{"compound": "Li5OBr3", "space_group": "Cmmm, #65", "method": "PBE", "formation energy [eV/atom]": -1.57}
{"compound": "NpAsS", "space_group": "P21/m, #11", "method": "r2SCAN", "formation energy [eV/atom]": -1.65}
{"compound": "FeO (iron(II) oxide)", "space_group": "Immm, #71", "method": "r²SCAN+U", "formation energy [eV/atom]": -1.41, "observed": "FeO (Fm-3m): formation enthalpy -272 kJ/mol (powder, tabulated thermochemical value)"}
{"compound": "Si5O7Cl6", "space_group": "C2, #5", "method": "r2SCAN", "formation energy [eV/atom]": -2.35}
{"compound": "Al3Dy2Si2", "space_group": "C2/m, #12", "method": "r2SCAN", "formation energy [eV/atom]": -0.58}
{"compound": "PtYAs", "space_group": "P-62m, #189", "method": "r2SCAN", "formation energy [eV/atom]": -1.27}
{"compound": "Be2Li10O7", "space_group": "P-1, #2", "method": "PBE", "formation energy [eV/atom]": -1.99}
{"compound": "CuLi3K2S3", "space_group": "Imm2, #44", "method": "r2SCAN", "formation energy [eV/atom]": -1.22}
{"compound": "PtPdBr4", "space_group": "R-3, #148", "method": "HSE06+D3", "formation energy [eV/atom]": -0.30}
{"compound": "Sn2Bi2Te5", "space_group": "P-3m1, #164", "method": "HSE06", "formation energy [eV/atom]": -0.27}
{"compound": "Mg2O3H3Br", "space_group": "P21/m, #11", "method": "PBE", "formation energy [eV/atom]": -1.73}
{"compound": "MnS", "space_group": "Pm-3m", "method": "r2SCAN", "formation energy [eV/atom]": -0.54, "observed": "MnS (Fm-3m): formation enthalpy -214 kJ/mol (298 K, thermochemical tables)"}
{"compound": "MnCl2 (manganese(II) chloride)", "space_group": "Pnnm, #58", "method": "r²SCAN+U", "formation energy [eV/atom]": -1.62, "observed": "MnCl2 (trigonal, R-3m): formation enthalpy -481 kJ/mol (298 K)"}
{"compound": "BeLi2O2", "space_group": "Iba2, #45", "method": "r2SCAN", "formation energy [eV/atom]": -2.35}
{"compound": "Pt4SrB4", "space_group": "I4/m, #87", "method": "r2SCAN", "formation energy [eV/atom]": -0.47}
{"compound": "NiFe3YB", "space_group": "P6/mmm, #191", "method": "r2SCAN", "formation energy [eV/atom]": -0.20}
{"compound": "SbAs7", "space_group": "R3m, #160", "method": "r²SCAN+rVV10", "formation energy [eV/atom]": 0.02}
{"compound": "Pd4Cr2Ge", "space_group": "I4/mmm, #139", "method": "PBE", "formation energy [eV/atom]": -0.19}
{"compound": "Mn3Fe2O2F8", "space_group": "Pnnm", "method": "r²SCAN+U", "formation energy [eV/atom]": -2.61}
{"compound": "Mg2C (dimagnesium carbide)", "space_group": "Fm-3m, #225", "method": "r2SCAN", "formation energy [eV/atom]": 0.16}
{"compound": "Zr5S9F2", "space_group": "Cm, #8", "method": "r²SCAN+rVV10", "formation energy [eV/atom]": -2.10}
{"compound": "GaNaSe2", "space_group": "Pna21, #33", "method": "PBE", "formation energy [eV/atom]": -0.85}
{"compound": "ZrCaO2", "space_group": "P63/mmc, #194", "method": "PBE", "formation energy [eV/atom]": -2.71}
{"compound": "Hg2Au4SeS3", "space_group": "P21", "method": "r²SCAN+rVV10", "formation energy [eV/atom]": -0.12}
{"compound": "As4OS3·H2O", "space_group": "P1, #1", "method": "r²SCAN+D4", "formation energy [eV/atom]": -0.52}
{"compound": "Ir8Fe3Hf", "space_group": "P-62m, #189", "method": "r2SCAN", "formation energy [eV/atom]": -0.22}
{"compound": "MgBe2H6", "space_group": "F222", "method": "r²SCANh", "formation energy [eV/atom]": -0.10}
{"compound": "CsFeCrO4", "space_group": "I-4", "method": "PBE", "formation energy [eV/atom]": -1.74}
{"compound": "PtIrBaGe2", "space_group": "P4/nmm, #129", "method": "r2SCAN", "formation energy [eV/atom]": -0.72}
{"compound": "Sr2YTaO6 (strontium yttrium tantalate)", "space_group": "R-3, #148", "method": "HSE06", "formation energy [eV/atom]": -3.27}
{"compound": "NaTiVO4", "space_group": "P21/m", "method": "r2SCAN", "formation energy [eV/atom]": -2.80}
{"compound": "Ba(OH)2·H2O", "space_group": "Pm, #6", "method": "r²SCAN+rVV10", "formation energy [eV/atom]": -1.62, "observed": "Ba(OH)2(H2O) (phase not stated): formation enthalpy -299 kcal/mol, or -1.621 eV/atom (298 K)"}